First-principles data

With GLLB-SC, we obtain for NaCl-type rubidium iodide (under 1 GPa pressure) a hole mass (harmonic mean over directions) of 1.132 m_e.

Calculations on 3C-SiC [F-43m] (-3% uniaxial strain along [001], other dimensions held) with TPSS yield a hole mass (harmonic mean over directions) of 0.512 m_e. In the lab, unstrained SiC (3C, F-43m) shows a hole mass of 0.45 m_e.

With PBEsol, we obtain for InAl2BN4 [P-42m] (-1% uniaxial strain along [001]) a hole mass (harmonic mean over directions) of 0.513 m_e, a shear modulus (Hill average) of 117.8 GPa, a Young's modulus (Hill average) of 298.3 GPa, an elastic constant C11 of 325.7 GPa and an elastic constant C12 of 159.2 GPa.

With PBE, we obtain for cubic magnesium monoxide [No. 225] (under 4.5 GPa pressure) a hole mass (harmonic mean over directions) of 0.858 m_e, a shear modulus (Hill average) of 131.1 GPa, a Young's modulus (Hill average) of 313.3 GPa, an elastic constant C11 of 316.7 GPa and an elastic constant C12 of 98.57 GPa. Experimentally, MgO (Fm-3m) at ambient pressure has a shear modulus of 130.2 GPa (experimental value quoted from Sinogeikin and Bass) and a C11 of 286 GPa (single crystal, 293 K, ultrasonic). Experimentally, MgO (cubic, Fm-3m) at ambient pressure has a Young's modulus of 320 GPa and a C12 of 92 GPa (single crystal, 298 K).